I on the Te site in lutetium monotelluride (No. 194) (doped with 12.5% iodine) was studied in PBE, where its density of states within about 0.4 eV of the Fermi level equals 0.663 states/eV per atom. A neutral vacant W site in HfW2NbO8 (No. 10) (24-atom cell, μi = μi(pure element)) was studied in PBE (remark: doubtful: it includes the strain energy of another functional's geometry), where its formation energy equals 0.66 eV. A neutral vacant Ti site in TiVGe4 (No. 22) (36-atom cell, μi = μi(pure element)) was studied in PET-OMat-S (machine-learned potential), where its formation energy equals 2.66 eV. Within PBEsol, the (010) surface of Ti3MoN2 (Imm2) (8.3 Å film) is found to have a work function of 3.64 eV. silicon (No. 63) (+1% biaxial strain in the (11-20) plane) was studied in SCC-DFTB (tight binding), where its computed widest gap near the Fermi level equals 1.115 eV and its computed gap between filled and empty levels equals 1.115 eV. In the lab, unstrained Si (diamond cubic, Fd-3m) shows a band gap of 1.12 eV (300 K, absorptance spectroscopy with Tauc analysis). yttrium niobate (No. 4) was studied in PBEsol, where its mean electron effective mass equals 1.47 electron masses. Within PBEsol, the BeSiP2 (11-20) surface (No. 160) (d_slab = 10.8 Å) is found to have a mean distance to the nearest neighbour of 2.149 Å, a distance between the film's outermost nuclei of 9.621 Å and a shortest distance between two atoms of 2.067 Å. YSc5N6 (No. 12) was studied in PET-MAD-S 1.6 (machine-learned potential), where its volume equals 11.9 Å³ per atom. Within PBEsol, a neutral Li interstitial in Ba2Ag2CS (No. 187) (24-atom host supercell) is found to have a largest shift of a host atom of 0.225 Å. A sheet of HfSSe (P3m1) (4 layers) was studied in PBE (remark: doubtful), where its ionization potential equals 5.80 eV. the Si2P2O (0 1 0) surface (No. 36) (d_slab = 9.5 Å) was studied in SevenNet-0 (machine-learned potential), where its surface energy equals 0.51 J/m². Within PBEsol, TiSiN2O (No. 8) is found to have a static dielectric constant of 14.9. the barium disulfide (1 0 0) surface (No. 65) (d_slab = 4.3 Å) was studied in PET-MAD-S 1.6 (machine-learned potential), where its surface energy equals 0.64 J/m². A neutral vacant Li site in KLiHfN2 (No. 25) (30-atom cell, μi = μi(pure element)) was studied in LDA (remark: doubtful: it includes the strain energy of another functional's geometry), where its formation energy equals 3.16 eV. Within PBE, Si on the N site (site 1 of 2) in In2NAs (No. 156) (doped with 12.5% silicon) is found to have a lattice constant a of 3.984 Å, a lattice constant c of 13.31 Å, a mean distance from the doped site to its 4 nearest neighbours of 2.550 Å and a change in volume per atom of 3.234 %. Within PBEsol0, Al4As3Sb (Cm) is found to have a computed band gap of 2.23 eV. A neutral vacant O site (next to 1 Ir and 2 Ru) in WRu2IrO8 (No. 65) (24-atom host supercell) was studied in PBEsol, where its mean outward shift of the defect site's first shell of neighbours equals -0.313 Å and its largest shift of a host atom equals 0.493 Å. Within PBE, a neutral N vacancy (site 2 of 2) in Ga2NAs (P3m1) (32-atom cell) (remark: doubtful: the moment doesn't fit the electron count, so bands are partly filled on this k-mesh) is found to have a net spin moment of the cell of 0.629 μB and a largest spin moment on one atom of 0.043 μB. Within PBEsol, the (010) surface of Na2MnCl4 (Pbam) (11.7 Å film) is found to have a surface energy of 0.26 J/m². Within r2SCAN+D3(BJ), C on the N site (site 2 of 6) in ordered Ga0.5Al0.5N (No. 8) (on 1 of 12 sublattice sites) (remark: doubtful: it includes the strain energy of another functional's geometry) is found to have a substitution energy of 4.28 eV. Within PBEsol, the face-centered cubic palladium (1 1 1) surface (d_slab = 8.9 Å) is found to have a mean distance to the nearest neighbour of 2.737 Å, a distance between the film's outermost nuclei of 6.723 Å and a shortest distance between two atoms of 2.733 Å. the rhombohedral germanium telluride (11-20) surface (d_slab = 8.3 Å) was studied in PBE0@PBE, where its ionization potential equals 5.11 eV. Within LDA, S substituting for N (5-fold site) in Ta4N5 (I4/m) (1 in 20) is found to have a density of states within about 0.4 eV of the Fermi level of 0.216 states/eV per atom. Li2AgIn2 (R3m) was studied in PET-MAD-S 1.6 (machine-learned potential), where its elastic Debye temperature equals 207.9 K. VWMo2Si8 (No. 119) was studied in LDA, where its density of states within about 0.4 eV of the Fermi level equals 0.261 states/eV per atom. the Al3PAs2 (1 0 0) surface (No. 119) (d_slab = 4.0 Å) was studied in PBEsol+D3(BJ), where its ionization potential equals 5.63 eV. Within PBE0@PBE, a neutral vacant S site (next to 1 Cd and 3 Zn) in CdZn2S2Se (No. 156) (24-atom host supercell) is found to have a computed widest gap near the Fermi level of 2.503 eV and a computed gap between filled and empty levels of 2.503 eV. Within r2SCAN, a neutral vacant In site in InNa3O2 (No. 47) (24-atom cell, μi = μi(pure element)) is found to have a formation energy of 0.73 eV. Within PET-OMat-S (machine-learned potential), a neutral vacant S site (next to 4 Al) in CuInAl4S8 (No. 160) (28-atom cell, μi = μi(pure element)) is found to have a formation energy of 3.75 eV. Within HSE06@PBE, a sheet of SbBiSeTe2 (R3m) (3 layers) is found to have a computed band gap of 0.49 eV. Within r2SCAN, the CaMgO4 (0 0 1) surface (No. 14) (d_slab = 10.3 Å) is found to have an electron affinity of 1.12 eV. Within PBEsol, NbSiC2 (No. 186) is found to have a density of states within about 0.4 eV of the Fermi level of 0.402 states/eV per atom.